Simulation summary

Formula	Space group	Case	Functional	Result	measured
Sr3Ti2SnO9	P-3m1	neutral O vacancy (next to 2 Ti), 30-atom cell	r2SCAN meta-GGA	average outward movement of the atoms coordinating the defect site 0.068 angstrom; largest displacement of a host atom 0.288 angstrom	-
wolframite-type ScNbO4	P2/c, #13	K at the Sc position, substituted fraction x = 1/8	r2SCAN meta-GGA	total spin magnetic moment of the cell 2 Bohr magnetons; largest local spin magnetic moment μ_spin 0.491 Bohr magnetons	-
rhombohedral ordered Hg0.8Zn0.2Se0.4Te0.6(11-20) surface	R3m, #160	slab thickness = 6.6 Å	DFT (PBEsol)	ionization potential (IP) 5.10 eV	-
alpha-YSF(100) surface	P4/nmm, #129	slab thickness = 14.9 Å	DFT (PBEsol)	ionization potential (IP) 5.54 eV	-
tetragonal Mn4RhCo3	I4/mmm, #139	neutral antisite Co on the Rh sublattice, 32-atom simulation cell, with respect to the elemental phases	DFT-LDA	ΔEf -0.01 eV	-
tetragonal Fe2PtPdNi2(101) surface	P4/mmm, #123	slab thickness = 10.2 Å	DFT (PBEsol)	E_surf 2.29 J m⁻²	-
rhombohedral Zr2Ti2C3N	R-3m, #166	-	PET-OMAD-S (machine-learned potential)	formation energy from the elements -1.16 eV per atom	-
MgY2Sc	-	(110)-cut slab, ~7 Å thick	DFT-LDA	electronic DOS in a window of about ±0.2 eV centered on the Fermi energy 1.927 states/eV per atom	-
WMo2CrN4	P3m1	Sn substituting for Cr (site 1 of 2), 25% Sn	PBEsol+DMFT	highest long-lived on-site d-electron moment in the paramagnetic (PM) phase 2.266 Bohr magnetons; max. instantaneous d moment 2.693 Bohr magnetons	-
Ga2Al3As4Sb	Imm2	-	DFT (PBEsol)	formation energy from the elements -0.31 eV per atom	-
In2Al	C2/c	-	DFT (PBEsol)	electronic DOS in a window of about ±0.2 eV centered on the Fermi energy 0.434 states/eV per atom	-
NbS3-I	P-1, #2	-	r2SCAN+D3(BJ)	unit cell dimension a 4.982 angstrom; b 6.742 angstrom; cell length c 9.144 angstrom	a = 4.963, b = 6.73, c = 9.144 Å (single crystal, single-crystal X-ray diffraction, on the paper's own axes)
cubic ordered Hf0.75Zr0.25TiMnRu	P-43m, #215	-	DFT (PBEsol)	magnetic moment per atom 0.07 μB/atom	-
monoclinic CaTa2O6(010) surface	C2/m, #12	slab thickness = 5.7 Å	r2SCAN meta-GGA	calculated energy gap 4.28 eV	bulk CaTa2O6 (phase not stated): band gap 4.0 eV
orthorhombic ScAu3(100) surface	Pmmn, #59	slab thickness = 9.6 Å	DFT (PBEsol)	electronic DOS in a window of about ±0.2 eV centered on the Fermi energy 0.512 states/eV per atom	-
monoclinic Ta6Nb5(001) surface	C2/m, #12	slab thickness = 6.2 Å	r2SCAN meta-GGA	electronic DOS in a window of about ±0.2 eV centered on the Fermi energy 1.051 states/eV per atom	-